DFT results

compound	symmetry	theory	remark	maximum zone-center phonon frequency (no LO-TO splitting) [cm-1]	measured
tetragonal Nb₂CoO₆	P4₂/mnm, tetragonal	r2SCAN+U	without LO-TO splitting	858	-
brannerite-type V₂MgO₆	C2/m, monoclinic	DFT (r2SCAN)	without LO-TO splitting	962	highest zone-centre phonon 925 cm⁻¹ (powder, Raman)